DFT results

Hg2Sn (space group Fm-3m); r2SCAN+rVV10; density of states within about 0.2 eV of the Fermi energy 0.348 states/eV per atom; average Fermi velocity 10.92 10⁵ m/s; elastic constant C$_{11}$ 48.17 GPa; elastic constant C$_{12}$ 43.32 GPa; elastic constant C$_{44}$ -1.08 GPa
InVGe2 (space group R3m); DFT-LDA; density of states within about 0.2 eV of the Fermi energy 0.503 states/eV per atom; average Fermi velocity 4.054 10⁵ m/s
hafnium zirconium titanium silicide Hf$_{2}$ZrTiSi$_{4}$ (space group No. 25); r2SCAN meta-GGA; density of states within about 0.2 eV of the Fermi energy 0.398 states/eV per atom
antifluorite SnMg$_{2}$; DFT (PBEsol); density of states within about 0.2 eV of the Fermi energy 0.080 states/eV per atom
CrWP$_{2}$Cl$_{2}$ (space group No. 187); r2SCAN meta-GGA; density of states within about 0.2 eV of the Fermi energy 0.800 states/eV per atom
HfWGe₂Si₂ (space group C2); DFT (PBEsol); density of states within about 0.2 eV of the Fermi energy 0.334 states/eV per atom
intermetallic AgCu$_{2}$Sn (space group No. 216), 4 GPa; PW91; density of states within about 0.2 eV of the Fermi energy 0.219 states/eV per atom; average Fermi velocity 12.01 10⁵ m/s
CaMnSi (space group P4/nmm); DFT-LDA; density of states within about 0.2 eV of the Fermi energy 0.759 states/eV per atom; spin polarisation of the electronic states near the Fermi level -4.83 %; highest spin magnetic moment among all atomic sites 1.879 μ_B [measured: ordered moment 3.3 μB (for Mn, roughly, by neutron diffraction)]
zirconium sulfide ZrS (space group No. 129), +2% biaxial (100) strain at constant perpendicular cell length; DFT (PBEsol); density of states within about 0.2 eV of the Fermi energy 0.612 states/eV per atom; average Fermi velocity 5.512 10⁵ m/s; strain-induced change in total energy 11.76 meV atom⁻¹; average in-plane stress (tensile positive) 5.066 GPa
tantalum tungsten carbide TaWC$_{2}$ (space group No. 166), under +3.38% shear between [11$\bar{2}$0] and [0001]; DFT-LDA; density of states within about 0.2 eV of the Fermi energy 0.376 states/eV per atom; average Fermi velocity 7.437 10⁵ m/s; strain-induced change in total energy 10.51 meV atom⁻¹; shear stress τ 9.538 GPa
ordered NiGe$_{0.5}$Si$_{0.5}$ (space group No. 25); WC; density of states within about 0.2 eV of the Fermi energy 0.310 states/eV per atom; average Fermi velocity 5.857 10⁵ m/s
hafnium tantalum tin sulfide HfTaSnS$_{6}$ (space group No. 156); DFT (PBE); density of states within about 0.2 eV of the Fermi energy 0.257 states/eV per atom